Calculated properties

Crystal, Space group, experiment, Theory, Formation energy [eV per atom]
I2 Pr2 Ru1, P-3m1, -, r2SCAN+rVV10, -0.9
Ag1 Ca2 Pd12 Tl1, Cmme, -, BEEF-vdW, -0.3
ordered MgGe0.5Si0.5P2, I-4, -, r2SCAN+rVV10, -0.5
NiPd4InAs, P4/mmm, -, DFT-r2SCAN, -0.4
C1 Ta2 Te2, R-3m, -, rev-vdW-DF2, -0.4
Cs2 S2, Immm, -, r2SCAN+rVV10, -1.1
Lu2 Se4 Sr1, Pnma, -, DFT-r2SCAN, -2.2
Ca5 Ge2 S5 Se2, P21/m, -, DFT-r2SCAN, -1.8
Cu6 Hf1 Se4 Te4 W1, F-43m, -, DFT-r2SCAN, -0.4
Ag3 B1 Be6 O9, P-62m, -, DFT-HSE06, -2.0
NaIr5P3, P4/nmm, -, DFT-r2SCAN, -0.5
La2Zr2O7, Fd-3m, "formation enthalpy -4102 kJ/mol (powder, 298 K, high-temperature oxide melt drop solution calorimetry)", DFT-HSE06, -3.7
Al2 Sr1 Zn3, Pnma, -, DFT-r2SCAN, -0.2
Zr4SnB2N2, P-6m2, -, DFT-PBEsol, -1.3
Al2 As4 Si1 Zn1, I-42m, -, DFT-HSE06, -0.4
ordered Ta0.5Nb0.5B, Pmn21, -, DFT-r2SCAN, -0.9